Calculated properties

[LDA] 2H-aluminum nitride: atomic volume = 10.1 A^3/atom; vs expt.: volume = 10.43 Å³/atom (diffraction)